## aluminium nitride (AlN), (10-10)-oriented surface, 5.4 Å thin film
r2SCAN+D3(BJ) results
electron affinity: 2.89 eV
observed: AlN (wurtzite, P63mc): electron affinity 1.9 eV (298 K)

## metallic silver (Ag), (001) slab, t ≈ 12 Å, outermost Ag atoms replaced with Au
PBE results
density of states within about 0.2 eV of the Fermi energy: 0.255 states/eV per atom

## Al3In3S7 [Pm, No. 6]
PBEsol results
calculated density: 3.971 g/cm^3
mean NN distance: 2.421 Å
lattice parameter a: 8.981 Å
unit cell dimension b: 3.657 Å
unit-cell parameter c: 16.70 Å
angle between the a and c axes of the conventional cell: 97.65 °

## MgZnSSe [R3m]
r2SCAN results
computed band-gap energy: 2.32 eV

## CHf2N3Ti2 [R-3m, No. 166]
PET-OMat-S (machine-learned potential) results
isotropic shear modulus μ (Hill approximation): 156.7 GPa
VRH Young's modulus: 388.1 GPa
stiffness matrix element C11: 451.0 GPa
stiffness matrix element C12: 134.0 GPa
stiffness matrix element C13: 156.6 GPa
stiffness matrix element C33: 427.1 GPa

## geikielite (MgTiO3) [R-3], Nb substituting for Ti, 12.5% Nb
HSE06 results
computed largest gap near E_F: 4.704 eV
computed ε(lowest unoccupied) − ε(highest occupied): 0.000 eV
total spin moment per cell: 1 Bohr magnetons
max. atomic spin moment m_s: 0.146 Bohr magnetons
observed: undoped MgTiO3 (R-3): band gap 3.7 eV (298 K)

## C2GeSi2Sn [P3m1, No. 156], N atom occupying a C lattice site (next to 4 Si), substituted fraction x = 1/8
LAK results
density of states within about 0.4 eV of the Fermi energy: 0.088 states/eV per atom

## Bi2InS6Sb [Cm, No. 8]
PET-OMat-S+D3(BJ) (machine-learned potential) results
cell volume per atom: 23.7 Å^3/atom

## europium(II) titanate (EuTiO3) [I4/mcm, No. 140]
PBEsol+U results
total magnetic moment per atom: 1.40 μB per atom
observed: saturation moment per atom 1.386 μB (powder, in a saturating field, 1.3 K, saturation magnetisation above 1.4 T)

## ditantalum silicide (Ta2Si) [I4/mcm, No. 140], (101)-oriented surface, 5.9 Å thin film
PBE results
surface formation energy: 2.58 J/m2

## SnGe2O6 [C2]
SevenNet-0 (machine-learned potential) results
enthalpy of formation: -1.58 eV per atom

## GeSiW, (001) slab, ~12 Å slab cut parallel to {101} of the tetragonal parent structure, with Ti occupying the outermost Ge sites
PBE results
workfunction: 3.05 eV

## PbS2Sn [P2_1/m, No. 11], atomically thin sheet, 2 ML
rev-vdW-DF2 results
electron affinity: 3.03 eV

## zircon-type yttrium orthoarsenate [I4_1/amd, No. 141], (110)-oriented surface, 10.0 Å thin film
LDA results
electron affinity: 4.38 eV

## hafnium(IV) silicate (HfSiO4) [Cmmm, No. 65], (010)-oriented surface, 13.1 Å thin film
PBE results
surface formation energy: 1.13 J/m2

## CuIrLu4Zn2 [R-3m, No. 166], (10-10)-oriented surface, 4.1 Å thin film
r2SCAN results
density of states within about 0.2 eV of the Fermi energy: 0.765 states/eV per atom

## L10 AuPd [P4/mmm, No. 123], Li atom occupying a Pd lattice site, substituted fraction x = 1/16
r2SCAN results
remark: doubtful: it includes the strain energy of another functional's geometry
ΔE_sub: -1.37 eV

## HfS2Se2Zr [P-3m1, No. 164], neutral H in an interstitial position, 24 atoms per supercell, pure elements as reference
LDA results
remark: doubtful: it includes the strain energy of another functional's geometry
E_form: 0.33 eV

## BaS3Se [P2_1/m, No. 11], (001)-oriented surface, 6.8 Å thin film
PBE+D3(BJ) results
remark: doubtful: it includes the strain energy of another functional's geometry
surface formation energy: 0.38 J/m2

## dithallium oxide (Tl2O), N atom occupying an O lattice site in a sheet, substituted fraction x = 1/12
LDA results
remark: doubtful
computed largest gap near E_F: 0.371 eV

## S4Ti3 [P6_3/m, No. 176]
PBE results
computed band-gap energy: 0.00 eV

## GaSn [I-4m2, No. 119], (100)-oriented surface, 13.9 Å thin film
PBE results
surface formation energy: 0.28 J/m2

## CoTiO3 [R-3]
MACE-MPA-0 (machine-learned potential) results
cell volume per atom: 10.7 Å^3/atom
observed: volume 10.31 Å³/atom (diffraction)

## WMoN2 [P3m1], neutral N vacancy (site 3 of 4), 32-atom cell
PW91 results
density of states within about 0.4 eV of the Fermi energy: 0.372 states/eV per atom